compound & space group & system & functional & remark & result & measured \\
\hline
AuCuSeS3 & P21/m & - & DFT-HSE06 & - & minimum nearest-neighbour distance 2.079 Å & - \\
Mn$_3$CoSi$_4$ & R3 & - & PBEsol+DMFT & - & largest local d moment surviving at long times in the paramagnet 0.643 Bohr magnetons; maximum short-time (τ = 0) d-shell moment 1.966 Bohr magnetons & - \\
Na$_4$NiPdCr$_2$F$_{14}$ & C2/m & - & DFT-HSE06 & doubtful: the cells may be in different spin or electronic states, so their differences needn't come from the stated change & calculated band-gap energy 3.3 eV & - \\
ZrAg$_4$ & - & thin film exposing the (110) face, t$_{film}$ ≈ 14 Å, surface ∥ parent {210}_cubic, outermost Ag → Cu & DFT-PBEsol & - & average nearest-neighbor distance ⟨d$_{NN}$⟩ 2.780 Å; out-of-plane distance between the outermost atoms 12.28 Å; distance from a substituent to the closest unsubstituted atom of the slab 2.657 Å & - \\
VNi$_3$ & - & thin film exposing the (10-10) face, ~8 Å thick, outermost Ni replaced by Pd & DFT (LDA) & - & workfunction 5.3 eV & - \\
RhCu$_2$Al$_4$ & Cmmm & Cu$_{Rh}$ (q = 0), 42-atom supercell, elemental reference states & rev-vdW-DF2 & doubtful: it includes the strain energy of another functional's geometry & formation enthalpy 2.0 eV & - \\
TiCoNiZn & F-43m & - & SevenNet-l3i5 (machine-learned potential) & without LO-TO splitting & top zone-centre optical mode 213 1/cm & - \\
LiEuPSe$_4$ & Ama2 & - & DFT-PBEsol & - & unit-cell parameter a 9.643 Å; cell parameter along the b axis 9.727 Å; lattice constant c 7.217 Å & a = 10.559, b = 10.415, c = 6.492 Å (crystal structure refinement, on the paper's own axes) \\
Pd7CuAs2 & I4/mmm & (100) surface, 5.9 Å film & DFT-PBEsol & - & calculated band-gap energy 0.0 eV & - \\
Mn6Fe3CoNi2 & Cm & - & MEAM (force field) & - & bulk elastic modulus 160 GPa & - \\
Y$_6$PtTe$_3$S$_2$ & C2/m & Cl$_{S}$, 1 of 8 replaced & DFT-r2SCAN & - & near-Fermi-level density of states (DOS, window half-width ≈ 0.4 eV) 0.412 states/eV per atom & - \\
Al$_5$PSbAs$_3$ & Cm & - & DFT-PBEsol & - & electron band mass 0.32 m0 & - \\